PbCrLa₃O₈ (Cmcm)
functional: PBE+U
maximum site-projected spin moment: 1.040 Bohr magnetons

AlFe₂W (Fm3̄m)
functional: r2SCAN
remark: not the ground state
maximum site-projected spin moment: 0.662 Bohr magnetons

AlFe₂Mn (I4/mmm), ε_biax = +1.5% in the (100) plane, all other strains zero
functional: PBE
maximum site-projected spin moment: 2.168 Bohr magnetons

Cd₂Ni₅VC₂ (P4/mbm)
functional: PBE
maximum site-projected spin moment: 0.250 Bohr magnetons

GaNiRbF₆ (Imma)
functional: PBE+U
maximum site-projected spin moment: 1.840 Bohr magnetons

Ca2LaRuO6 (R-3), on the lattice of Ba2LaRuO6
functional: RPBE
maximum site-projected spin moment: 1.977 Bohr magnetons

FeSbO₄ (F222)
functional: PBEsol
maximum site-projected spin moment: 3.701 Bohr magnetons

CrPS4 (C2/m), -2.25% biaxial strain in the (001) plane
functional: HSE06
maximum site-projected spin moment: 2.788 Bohr magnetons
expt.: CrPS4 (C2/m): ordered moment 2.8 μB (for Cr, give or take 0.1, at 3 K, by neutron diffraction, on a powder)